Simulation summary

1. langbeinite-type Cs2Mg2Mo3O12: r2SCAN+rVV10 volume 16.5 Å³/atom
2. ScIr4In4 (R-3m): r2SCAN volume 18.2 Å³/atom
3. MgHg2 (I4/mmm): PBEsol volume 21.1 Å³/atom; vs experiment: volume = 21.60 Å³/atom (diffraction)
4. YGaSe2 (R-3m): r2SCAN volume 26.5 Å³/atom
5. Ni2BeGe2 (P-3m1): r2SCAN volume 12.4 Å³/atom
6. GaTeCl (Pnnm): r2SCAN volume 30.0 Å³/atom; vs experiment: volume = 28.80 Å³/atom (diffraction)
7. zircon-type ScVO4 (I41/amd): r2SCAN+rVV10 volume 11.6 Å³/atom; vs experiment: volume = 11.79 Å³/atom (296 K, diffraction)
8. Na2Al2Si3O10 (P-1): r2SCAN volume 10.1 Å³/atom; vs experiment: Na2Al2Si3O10 (C2): volume = 12.96 Å³/atom (diffraction)
9. YRhGe (Pnma): r2SCAN volume 18.7 Å³/atom
10. ThUTe2 (P4/mmm): r2SCAN volume 31.5 Å³/atom
11. ZrRhGe (Pnma): r2SCAN+rVV10 volume 16.6 Å³/atom
12. face-centered cubic Pd, nonmagnetic calculation: PBE volume 15.3 Å³/atom; vs experiment: Pd (Fm-3m): volume = 14.75 Å³/atom (diffraction)
13. Rb3Au7 (Cmmm): PBE volume 28.6 Å³/atom; vs experiment: volume = 26.86 Å³/atom (diffraction)
14. ErLuCl6 (R-3): r2SCAN volume 27.3 Å³/atom
15. CaTi(BO3)2 (R-3): r2SCAN volume 10.4 Å³/atom
16. NbGeSb (I4/mmm): PBE volume 19.6 Å³/atom
17. La3WO6(BO3) (P63): r2SCAN volume 13.6 Å³/atom; vs experiment: volume = 13.25 Å³/atom (diffraction)
18. TaNbO2N2 (P-1): r2SCAN+rVV10 volume 10.6 Å³/atom
19. ZnP2H2 (C2): r2SCAN volume 15.6 Å³/atom
20. Ba5Ta2Nb2O15 (P-3m1): r2SCAN volume 14.4 Å³/atom
21. TiSi2N4 (P63/mmc), nonmagnetic calculation: r2SCAN+rVV10 volume 10.2 Å³/atom
22. GdCu2 (Imma): r2SCAN volume 17.9 Å³/atom
23. Ni2B (I4/mcm): PBE volume 8.8 Å³/atom; vs experiment: volume = 8.82 Å³/atom (diffraction)
24. KLiS (P4/nmm): r2SCAN volume 21.5 Å³/atom
25. ordered AgBr0.5Cl0.5 (P4/mmm): r2SCAN+rVV10 volume 22.2 Å³/atom
26. HfNF (Fdd2): r2SCAN volume 12.2 Å³/atom
27. RbPbSnTe2Cl (Pmn21): HSE06 volume 35.6 Å³/atom
28. Ir4Hg2B3 (Amm2): r2SCAN+rVV10 volume 13.3 Å³/atom
29. Pt6Bi2P (I4/mmm): r2SCAN volume 18.1 Å³/atom
30. AcTcSi (P4/nmm): r2SCAN volume 23.7 Å³/atom
31. Na4CaMoO6 (Fddd): r2SCAN volume 12.0 Å³/atom
32. RbYSe2 (R-3m): r2SCAN+rVV10 volume 30.2 Å³/atom